Simulation summary

CsAuBr2Cl (Cm, no. 8) | DFT (PBEsol) | electron effective mass 0.11 m0
AgIn2Sn2 (I4/mmm, no. 139), uniaxially strained by +2% along [110], zero transverse strain | DFT (PBEsol) | ⟨dNN⟩ 3.124 Å | shortest center-to-vertex distance in the In coordination polyhedron 3.277 Å | longest In–neighbour distance in the first coordination sphere 3.422 Å
SrCaAsI (Pmm2, no. 25), at the lattice parameters of SrCaPI | HSE06+D3(BJ)+SOC | calculated band-gap energy 1.5 eV
PbSi3C2Ge2 (Cmm2), at 5 GPa | PET-OMat-S (machine-learned potential) | atomic volume 17 Å³ per atom
4H-elemental silver, biaxially strained by -1.2% in the (0001) plane | DFT (PBEsol) | εzz (z normal to the (0001) plane) 0.997 %
WMoS3Te (P3m1, no. 156), (0001) biaxial strain, ε∥ = +3%, ε⊥ = 0 | PBE+D3(BJ) | ⟨dNN⟩ 2.483 Å | shortest center-to-vertex distance in the W coordination polyhedron 2.448 Å | longest W–neighbour distance in the first coordination sphere 2.450 Å
zincblende aluminium arsenide (F-43m, no. 216), biaxially strained by -1.5% in the (001) plane | DFT (r2SCAN) | atomic volume 23 Å³ per atom; vs observed: unstrained AlAs (F-43m): volume = 22.67 Å³/atom (diffraction)
InGa3Al2N6 (P3m1, no. 156), biaxially strained by -1% in the (11-20) plane | HSE06@PBE | calculated band-gap energy 2.2 eV
Fe3Au (Pm-3m, no. 221) | EAM (force field) | Hill shear modulus 40.82 GPa | isotropic Young's modulus in the Voigt–Reuss–Hill (VRH) scheme 111.0 GPa | elastic modulus C11 156.2 GPa | elastic modulus C12 118.5 GPa | elastic modulus C44 68.08 GPa | Hill-averaged Poisson ratio 0.359
Ru (ruthenium metal) (Im-3m, no. 229) | DFT (PBEsol) (remark: doubtful: the cell is unstable against strain in DFT) | elastic modulus C11 63.18 GPa | elastic modulus C12 439.7 GPa | elastic modulus C44 197.7 GPa
TaNb5N6 (Pmm2, no. 25), biaxially strained by -1% in the (100) plane | PET-OMat-S (machine-learned potential) | strain-induced change in total energy 5.189 meV per atom | mean in-plane stress (negative in compression) -7.560 GPa
InSc2N3 (C2/m, no. 12) | DFT (PBE) | density 4.869 g/cc | ⟨dNN⟩ 2.152 Å | length of lattice vector a 11.25 Å | b-axis lattice constant 3.747 Å | cell length c 7.987 Å | conventional unit cell angle β 90.33 deg
Fe5Co3 (Im-3m, no. 229), biaxially strained by +1.6% in the (001) plane | r2SCAN+rVV10 | net spin moment 2.4 μB per atom
Ta2S5 (Pbam), at 3 GPa | DFT (r2SCAN) | atomic volume 24 Å³ per atom
CsLuC2O6 (C2/c, no. 15), -1% uniaxial strain parallel to [100] | HSE06@PBE | calculated Eg^dir 6.740 eV
Cr3Ta3C4 (P-3m1, no. 164), pressurized to 5 GPa | DFT (PBEsol) | length of lattice vector a 3.014 Å | cell length c 14.15 Å | density 11.14 g/cc | ⟨dNN⟩ 2.050 Å
Lu2YSc3O9 (P3m1, no. 156), biaxially strained by +3% in the (0001) plane | MS2 | atomic volume 12 Å³ per atom
As2Te (Cmce, no. 64), pressurized to 6 GPa | PET-OMat-S (machine-learned potential) | atomic volume 23 Å³ per atom
Sc2ZnSiO6 (P21/c, no. 14) | SevenNet-0+D3(BJ) (machine-learned potential) (remark: without LO-TO splitting) | highest Γ-point phonon frequency 731 1/cm
Ge3N4 (germanium(IV) nitride) (Fd-3m, no. 227), at the lattice parameters of Si3N4 | DFT (PBE) | static dielectric constant 12; vs observed: Ge3N4 (phase not stated): static permittivity = 6.5 (film)
RbPb2I5 (I4/mcm, no. 140), biaxially strained by +0.75% in the (110) plane | DFT (PBEsol) | εzz (z normal to the (110) plane) -0.321 %
RuCo2NiSi8 (P2/m), -1% biaxial strain in the (001) plane | DFT (PBEsol) | longest Co–neighbour distance in the first coordination sphere 2.319 Å | εzz (z normal to the (001) plane) 1.064 %
LiAgSbNi3O8 (R3m, no. 160) | PBE+U | net spin moment 0.2 μB per atom
La3FeAl2O9 (P4/mmm), -1% biaxial strain in the (001) plane | DFT (PBEsol) (remark: doubtful) | largest local spin magnetic moment μ_spin 2.071 Bohr magnetons
TaSbO5 (Cmmm, no. 65), pressurized to 20 GPa | DFT (LDA) | atomic volume 15 Å³ per atom
Al5PAs4 (R3m) | DFT (PBEsol) | electron effective mass 0.32 m0
MoW3S8 (Imm2, no. 44), biaxially strained by -3% in the (010) plane | rVV10 | calculated Eg^dir 1.311 eV; vs observed: Mo0.25W0.75S2 (alloy, P63/mmc): band gap = 2.27 eV (1 layer, 300 K, scanning tunnelling spectroscopy)
ZrTiO4 (I-4m2), +0.5% uniaxial strain along [110] | DFT (PBEsol) (remark: without LO-TO splitting) | highest Γ-point phonon frequency 658 1/cm; vs observed: unstrained ZrTiO4 (alloy, Pbcn): highest zone-centre phonon = 799 cm⁻¹ (Raman spectroscopy)
LiFeS2O8 (C2/m, no. 12) | DFT (PBE) (remark: doubtful: it includes the strain energy of another functional's geometry) | formation energy -1.4 eV atom⁻¹
CsScBr2Cl (P4/mmm, no. 123), biaxially strained by +2.25% in the (110) plane | DFT (PBEsol) | εzz (z normal to the (110) plane) -1.847 %
Mo3TlN (Pm-3m) | DFT (r2SCAN) | atomic volume 15 Å³ per atom
Ti3Mo3C4Si2 (P3m1, no. 156) | DFT (LDA) | average DOS within approximately ±0.4 eV of the Fermi level 0.500 states/eV per atom